Heusler Mn2VAl (Fm-3m) by PBE+D3 -> spin magnetic moment of Mn 1.33 μ_B, spin magnetic moment of V 0.67 μ_B [experiment: ordered moment 1.5 μB (L21, for Mn, 298 K, neutron powder diffraction), ordered moment 0.9 μB (for V, by neutron diffraction)]
(NH4)6Sb4(SO4)3F12 (P3) by r2SCANh -> calculated min. direct gap 5.36 eV
LiGdF4 (I41/a) by optB86b-vdW -> effective isotropic shear modulus μ 30.3 GPa, isotropic Young's modulus 80.8 GPa, ν_iso 0.333, elastic stiffness constant C11 113 GPa, elastic stiffness constant C12 54.3 GPa, elastic stiffness constant C13 61.4 GPa
Cu2MgSiS4 (Pmn21) by r2SCAN+D3 -> cell parameter a 7.502 Å, cell length b 6.364 Å, lattice constant c 6.138 Å [experiment: a = 7.563, b = 6.448, c = 6.179 Å (single crystal, single-crystal X-ray diffraction, on the paper's own axes)]
LaRu4P12 (Im-3) by r2SCAN+rVV10 -> cell parameter a 8.068 Å [experiment: a = 8.06 Å (powder)]
3C-silicon carbide (F-43m) by revPBE -> formation energy -0.2 eV atom⁻¹ [experiment: formation enthalpy -65 kJ/mol (β, cubic, 298 K)]
Na2CdGe2Se6 (Cc) by revTPSS -> formation energy -0.6 eV atom⁻¹
antifluorite Li2Se (Fm-3m) by B3LYP -> formation energy -1.5 eV atom⁻¹ [experiment: formation enthalpy -434.1 kJ/mol (298.15 K)]
beryl (Be3Al2Si6O18) by r2SCANh -> calculated min. direct gap 7.14 eV [experiment: band gap 8.9 eV (single crystal, 300 K, estimate from VUV reflection and luminescence excitation spectra)]
rock-salt RbCl (Fm-3m) by BLYP -> ωTO(Γ) 95.1 cm-1 [experiment: zone-centre TO phonon 119 cm⁻¹ (far-infrared spectroscopy)]
Bi3O4Cl (C2/c) by DFT (PBEsol) -> cell parameter a 19.136 Å, cell length b 5.663 Å, lattice constant c 5.676 Å, lattice parameter β 107.02 °
pentatitanium trisilicide (P63/mcm) by optB86b-vdW -> magnetic moment per atom 0.0 μB per atom
hcp Y (P63/mmc) by RPBE -> P-wave velocity 4.10 km s⁻¹, shear-wave speed 2.42 km s⁻¹, Debye temperature θD 246 K [experiment: longitudinal speed of sound 4.38 km/s, transverse speed of sound 2420 m/s, or 2.42 km/s (α), Debye temperature 256 K (low temperature)]
rutile titanium dioxide by r2SCAN meta-GGA -> formation energy -3.3 eV atom⁻¹ [experiment: formation enthalpy -912 kJ/mol (rutile, 298 K)]
NaCl-type terbium nitride by r2SCANh (remark: 4f levels left out) -> calculated bandgap 0.8 eV
calcium metaniobate (Pbcn), using the r²SCAN-relaxed structure by G0W0 from HSE06 -> calculated min. direct gap 6.29 eV
LaFe4Sb12 (Im-3) by BEEF-vdW -> elastic stiffness constant C33 178 GPa, elastic stiffness constant C44 44.7 GPa, elastic stiffness constant C66 44.7 GPa
PrNi5 (P6/mmm) by vdW-DF2 -> formation energy -0.3 eV atom⁻¹ [experiment: formation enthalpy -161 kJ/mol, or -0.278 eV/atom (298 K, uses interpolated dissolution enthalpy for Pr, aluminium solution calorimetry)]
NaSc(SeO3)2 (Pnma), using the r²SCAN-relaxed structure by evGW0 -> calculated bandgap 7.0 eV [experiment: optical gap 5.5 eV (298 K, UV-vis diffuse reflectance)]
beta-silver telluride (P21/c) by HSE06, corrected for spin-orbit coupling -> calculated bandgap 0.0 eV [experiment: band gap 0.03 eV (p-type sample, from transport analysis assuming acoustic phonon scattering (r = 0))]
potassium dimolybdate (P-1) by PBE0 -> atomic volume 16 Å^3/atom [experiment: volume 15.79 Å³/atom (diffraction)]
europium oxysulfate (C2/c) by rev-vdW-DF2 -> formation energy -2.5 eV atom⁻¹
zircon-type holmium phosphate by PBE0 (remark: without LO-TO splitting) -> highest Γ-point phonon frequency 1077 cm-1 [experiment: highest zone-centre phonon 1055 cm⁻¹ (295 K, micro-Raman)]
cubic RbBH4 (F-43m) by vdW-DF2 -> formation energy -0.5 eV atom⁻¹ [experiment: RbBH4 (Fm-3m): formation enthalpy -246 kJ/mol (298 K)]
cesium arsenide (P63cm) by BLYP -> cell parameter a 11.515 Å, lattice constant c 11.746 Å [experiment: a = 10.783, c = 11.147 Å (single crystal, 293 K, single-crystal X-ray diffraction)]
CsSmGeSe4 (P212121) by HSE06+D3 -> formation energy -1.4 eV atom⁻¹
L12 NbRh3 by r2SCAN+D4 -> elastic stiffness constant C33 442 GPa, elastic stiffness constant C44 199 GPa, elastic stiffness constant C66 199 GPa
cadmium chloride (R-3m), structure relaxed with r2SCAN+rVV10 by evGW0 -> calculated bandgap 6.2 eV [experiment: band gap 6.4 eV (single crystal, near-normal-incidence reflectance)]
barium azide (P21/m) by RPBE -> electronic part of the relative permittivity (εel) 2.81
zincite (zinc oxide) by r2SCAN meta-GGA -> cohesive energy 3.79 eV atom⁻¹ [experiment: cohesive energy 3.78 eV per atom (heats of formation)]
RbY(TeO3)2 (Pnma), on the r2SCAN structure by an optimally tuned hybrid with spin-orbit coupling -> calculated min. direct gap 5.30 eV
ferric selenite (P63/m) by PBE+U -> cell parameter a 8.160 Å, lattice constant c 7.500 Å [experiment: a = 7.872, c = 7.326 Å (single crystal, single-crystal X-ray diffraction)]